Computed values

Crystal & Space group & System & Method & Remark & Calculated direct gap E_g,dir [eV] & expt. \\
\hline
AlN & - & - & HSE06 & - & 5.487 & band gap 6.2 eV (wurtzite, 298 K) \\
ZrTiS4 & P21/m & (010) surface, 7.3 Å film & PBEsol & - & 1.019 & - \\
MgS & P63mc & (10-10) surface, 10.5 Å film & HSE06@PBE & - & 1.362 & - \\
SnGeN2 & No. 46 & (0 1 0) slab, 7.8 Å film & PBE & - & 1.883 & - \\
NiS & No. 131 & (1 0 1) slab, 8.5 Å film & LDA & doubtful: the gap is so narrow that the bands may be crossed or inverted & 0.144 & - \\
Li2O & No. 225 & - & PBEsol & - & 5.139 & - \\
beta-Y2Si2O7 & C2/m & - & PBEsol & - & 4.826 & - \\
LuYO3 & P3m1 & (11-20) surface, 7.2 Å film & HSE06@PBE & - & 4.517 & - \\
PbSb2O6 & No. 162 & - & WC & - & 2.181 & - \\
GaAlO3 & R3c & (11-20) surface, 4.9 Å film & PBEsol+D3(BJ) & - & 2.068 & GaAlO3 (alloy, R-3c): band gap 6.45 eV (film, XPS energy-loss onset) \\
SiGe & No. 38 & (0 1 0) slab, 5.9 Å film, hydrogen-capped & HSE06 & - & 2.096 & - \\
cubic BP & - & (1 1 0) slab, 9.6 Å film & HSE06@PBE & - & 2.331 & BP (F-43m): smallest direct gap 4.25 eV (film, photo- and electroreflectance) \\
Bi2O2Se & I4/mmm & (100) surface, 7.9 Å film & HSE06 & - & 2.275 & - \\
SnGeSe2 & No. 26 & sheet, 1 layer & rev-vdW-DF2 & - & 1.198 & - \\
LiPS3 & C2/m & (110) surface, 16.9 Å film & PBE0@PBE & - & 3.913 & - \\
hexagonal La2O2S & - & - & PBEsol & - & 3.186 & - \\
AlYO3 & No. 156 & (11-20) slab, 6.6 Å film & HSE06@PBE & - & 5.171 & - \\
hawleyite (CdS) & - & (1 1 0) slab, 8.2 Å film & HSE06 & - & 2.749 & bulk CdS (cubic, F-43m): band gap 2.5 eV (direct) \\
WSSe & No. 164 & sheet, 1 layer & LDA & - & 1.813 & WSSe (alloy, P63/mmc): optical gap 1.77 eV (1 layer, micro-photoluminescence peak) \\
cubic Ag2O & No. 224 & (1 1 1) slab, 10.9 Å film & r²SCAN & - & 0.569 & bulk Ag2O (Pn-3m): band gap 1.4 eV \\
Hg2SSe & P3m1 & (11-20) surface, 4.3 Å film & PBE+D4 & - & 1.495 & - \\
SiO2 & - & (0001) film, about 9 Å thick, with S for the outermost O & LDA & - & 2.828 & - \\
Sn2GeSi & No. 160 & (11-20) slab, 4.3 Å film, hydrogen-capped & optB86b-vdW & - & 1.977 & - \\
GaAlN2 & No. 156 & (11-20) slab, 7.9 Å film & PBE0@PBE & - & 4.010 & - \\
zinc blende SnC & No. 216 & (1 1 0) slab, 7.2 Å film, hydrogen-capped & HSE06@PBE & - & 2.889 & - \\
YInN2 & No. 141 & (0 0 1) slab, 9.3 Å film & PBE & doubtful: the gap is so narrow that the bands may be crossed or inverted & 0.174 & - \\
YLuV2O8 & I-4m2 & (100) surface, 7.1 Å film & PBE & - & 3.147 & - \\
Al2GeSiO7 & Cm & - & LAK & - & 4.697 & - \\
InGaS2 & No. 164 & sheet, 1 layer & HSE06@PBE & - & 2.943 & - \\
Mg2STe & Cm & (010) surface, 4.3 Å film & HSE06 & - & 3.846 & - \\
GaAlAs2 & P3m1 & (11-20) surface, 10.1 Å film & HSE06@PBE & - & 2.069 & - \\
GaN & - & (10-10) slab, 5.5 Å film & HSE06@PBE & - & 3.192 & bulk GaN (2H, P63mc): band gap 3.39 eV (300 K) \\